{"compound": "HfZr2Fe4Co5", "space_group": "P1", "method": "r²SCAN", "average nearest-neighbor distance around Fe (CN = 6) [Å]": 2.437}
{"compound": "A15 V₃Al", "system": "Ge substitutional on Al (Ge_{Al}), Ge doping level: 25%", "method": "BLYP", "DOS within ~0.4 eV of EF [states/eV per atom]": 1.452, "spin polarisation near the Fermi level [%]": -5.42, "M_tot per cell [μ_B]": 3.484, "maximum atom-resolved spin moment [μ_B]": 0.234}
{"compound": "MgRhGa", "space_group": "P31m", "system": "Cd substituting for Mg, 1 in 9", "method": "r²SCAN", "unit cell dimension a [Å]": 6.424, "c-axis length [Å]": 4.065, "mean dopant–neighbour distance over the 15 closest atoms [Å]": 3.073, "ΔV/V (per-atom volumes) [%]": 0.206}
{"compound": "CsCl-type TiRu", "system": "(110) surface plane, 6.5 Å thin film", "method": "DFT-LDA", "DOS within ~0.2 eV of EF [states/eV per atom]": 0.774}
{"compound": "MoIrCo₃Ni₃", "space_group": "P4̄m2", "system": "Fe substitutional on Ni (Fe_{Ni}) (next to 4 Co, 4 Ir and 4 Ni), 1 out of 12", "method": "GGA-PBEsol", "DOS within ~0.4 eV of EF [states/eV per atom]": 1.301, "spin polarisation near the Fermi level [%]": -14.37, "M_tot per cell [μ_B]": 16.04, "maximum atom-resolved spin moment [μ_B]": 2.202}
{"compound": "W₃Pd₁₃", "space_group": "Amm2", "system": "Hf substitutional on W (Hf_{W}) (next to 11 Pd and 1 W), 1 out of 6", "method": "TM", "remark": "doubtful: it includes the strain energy of another functional's geometry", "substitutional energy [eV]": -2.69}
{"compound": "MnFe2B", "space_group": "I-4", "system": "(100) surface, 8.3 Å film", "method": "r²SCAN", "DOS within ~0.2 eV of EF [states/eV per atom]": 0.637, "spin polarisation near the Fermi level [%]": -17.90, "maximum atom-resolved spin moment [μ_B]": 3.667}
{"compound": "Au₅In", "space_group": "R32", "method": "TM", "remark": "doubtful", "DOS within ~0.4 eV of EF [states/eV per atom]": 0.324}
{"compound": "LaCu4Al", "space_group": "Cmmm", "method": "WC", "DOS within ~0.4 eV of EF [states/eV per atom]": 0.533}
{"compound": "NbW₃Se₅Te₃", "space_group": "P3m1", "system": "N substitutional on Se (N_{Se}) (site 3 of 5), 1 out of 15", "method": "HSE12s", "DOS within ~0.4 eV of EF [states/eV per atom]": 0.285}
{"compound": "FeB-type YCu", "method": "r²SCAN", "unit cell dimension a [Å]": 7.189, "unit-cell edge length b [Å]": 4.485, "c-axis length [Å]": 5.330, "experiment": "a = 7.094 Å (neutron diffraction, on the paper's own axes)"}
{"compound": "MgGa3", "space_group": "I4/mmm", "system": "neutral Mg vacancy, 36-atom cell, Mg-rich", "method": "GGA-PBEsol", "ΔEf [eV]": 0.73}
{"compound": "Nb₇Pt", "space_group": "R3̄m", "method": "HSE03", "DOS within ~0.4 eV of EF [states/eV per atom]": 0.670}
{"compound": "Sc2Se3", "space_group": "Fddd", "system": "(010) surface, 5.4 Å film", "method": "HISS", "computed band gap Eg [eV]": 2.71, "experiment": "bulk Sc2Se3 (Fddd): band gap = 2.13 eV"}
{"compound": "Fe3Al", "space_group": "P63/mmc", "system": "(10-10) surface, 8.8 Å film", "method": "r²SCAN", "magnetic moment per atom [Bohr magnetons per atom]": 1.94}
{"compound": "Nb₅Mo₄Ru", "space_group": "P4/mmm", "system": "(110) surface plane, 4.5 Å thin film", "method": "SevenNet-l3i5 (machine-learned potential)", "specific surface energy [J/m2]": 2.07}
{"compound": "FeRh2Co", "space_group": "I-4m2", "method": "optPBE-vdW", "DOS within ~0.4 eV of EF [states/eV per atom]": 1.414, "spin polarisation near the Fermi level [%]": 3.41, "maximum atom-resolved spin moment [μ_B]": 2.517}
{"compound": "Mg₆Rh₂Pt", "space_group": "P3̄m1", "system": "Cu substitutional on Rh (Cu_{Rh}), 1 out of 8", "method": "DFT-LDA", "DOS within ~0.4 eV of EF [states/eV per atom]": 0.371}
{"compound": "ZrTaAlC", "space_group": "P6₃mc", "method": "SevenNet-l3i5 (machine-learned potential)", "formation enthalpy [eV/atom]": -0.61}
{"compound": "Y₄AgSeS₂", "space_group": "P2/m", "system": "neutral Se antisite on the Ag site (Se_{Ag}), 32 atoms per supercell, pure elements as reference", "method": "HSE", "remark": "doubtful: it includes the strain energy of another functional's geometry", "ΔEf [eV]": -4.01}
{"compound": "V₂Ir₃Al", "space_group": "P4/mmm", "system": "Sn substitutional on Al (Sn_{Al}), 1 out of 4", "method": "HSE", "substitutional energy [eV]": 2.57}
{"compound": "Pd7Ag2", "space_group": "P-31m", "system": "(10-11) surface, 10.6 Å film", "method": "HSE", "remark": "doubtful: it includes the strain energy of another functional's geometry", "specific surface energy [J/m2]": 1.40}
{"compound": "Co₅Cu₇", "space_group": "Cmmm", "method": "r2SCAN+rVV10", "DOS within ~0.4 eV of EF [states/eV per atom]": 0.607, "spin polarisation near the Fermi level [%]": -53.23, "maximum atom-resolved spin moment [μ_B]": 1.948}
{"compound": "Sr₂Ni₄MgZn₅", "space_group": "Cmmm", "method": "PET-OMat-S (machine-learned potential)", "B0 [GPa]": 71}